Experiment gives unstrained YSe (Fm-3m) a volume of 23.19 Å³/atom (diffraction). At the M06-SX level, rock-salt YSe (space group Fm3̄m) (uniaxially strained by +0.8% along [001]) shows an average volume per atom of 24 Å^3/atom.